First-principles data

HISS gives ordered GaAs$_{0.5}$Sb$_{0.5}$ in P3m1 (+2.4% [11$\bar{2}$0] uniaxial strain) a calculated electronic band gap of 0.37 eV. Experiment gives unstrained GaAs0.5Sb0.5 (alloy, F-43m) a band gap of 0.81 eV.
DFT-HSE06 gives AgScSe$_2$ in I$\bar{4}$2d a calculated electronic band gap of 2.65 eV.
LDA+U predicts that delafossite YCuO2 in R-3m (+2.4% biaxial strain in the (0001) plane) has a calculated electronic band gap of 3.21 eV. Measurements on unstrained YCuO2 (phase not stated) find an optical gap of 3.5 eV.
DFT-HSE06 gives Ca$_2$HgNSb in P4/mmm a calculated electronic band gap of 0.00 eV.
DD-r²SCANH gives caesium auride oxide in P6$_3$/mmc a calculated electronic band gap of 3.21 eV.
DFT-HSE06 predicts that SrSi2-type barium silicide (+1.2% equibiaxial strain in (001)) has a calculated electronic band gap of 0.35 eV. Experiment gives unstrained BaSi2 (phase not stated) a band gap of 1.3 eV (approximate value).
RS-DDH predicts that lutetium disilicate in C2/m has a calculated electronic band gap of 7.90 eV. As measured, it has an optical gap of 7.15 eV (10 K, exciton peak in synchrotron VUV luminescence excitation).
rVV10 gives HfNbSe2Te2 in P-3m1 (on the lattice of HfTiSe2Te2) a calculated electronic band gap of 0.00 eV.
rVV10 gives ordered Mo$_{0.5}$W$_{0.5}$Te$_2$ in Pmm2 a calculated electronic band gap of 0.86 eV.
HSEsol gives CaCuPtSi$_2$ in I$\bar{4}$m2 ((001) biaxial strain, ε$_∥$ = +2.4%, ε$_⊥$ = 0) a calculated electronic band gap of 0.00 eV.
DFT-PBEsol gives ScGa2AlN4 in Pmm2 a calculated electronic band gap of 2.45 eV.
RS-DDH predicts that WMo$_2$STe$_3$Se$_2$ in Cm ((001) biaxial strain, ε$_∥$ = +3%, ε$_⊥$ = 0) has a calculated electronic band gap of 0.94 eV.
DFT-r2SCAN gives SrNi$_2$As$_2$ in I4/mmm a calculated electronic band gap of 0.00 eV. In the lab, it shows a band gap of 0 eV (a metal, no gap).
DFT-HSE06 gives VZrCN in R3m a calculated electronic band gap of 0.00 eV.
DFT-HSE06 predicts that Sc3YAl2N6 in P-3m1 has a calculated electronic band gap of 1.15 eV.
DFT-HSE06 predicts that CaO2 in Pna21 (-2% biaxial strain in the (001) plane) has a calculated electronic band gap of 5.85 eV.
DFT-HSE06 predicts that PbLaAgSeTe$_2$ in Cmcm has a calculated electronic band gap of 1.62 eV.
LAK gives IrCu in I4$_1$/amd a calculated electronic band gap of 0.00 eV.
B3LYP predicts that BaLaI$_5$ in C2/c has a calculated electronic band gap of 3.68 eV.
PBEsol0 gives Ca4Si2Se7S in Pm (+0.8% biaxial strain in the (100) plane) a calculated electronic band gap of 4.00 eV.
DFT-PBEsol predicts that TaPtCuAl in F-43m has a calculated electronic band gap of 0.00 eV.
optB88-vdW predicts that MgCdZn$_4$Te$_6$ in P3m1 has a calculated electronic band gap of 0.84 eV.
DFT (LDA) predicts that IrSbS in P2$_1$3 (using the CoSbS cell parameters) has a calculated electronic band gap of 1.07 eV.
HISS gives ordered Mg$_{0.25}$Hg$_{0.75}$Se$_{0.25}$Te$_{0.5}$S$_{0.25}$ in Pm (using the MgCd$_3$SeTe$_2$S cell parameters) a calculated electronic band gap of 0.40 eV.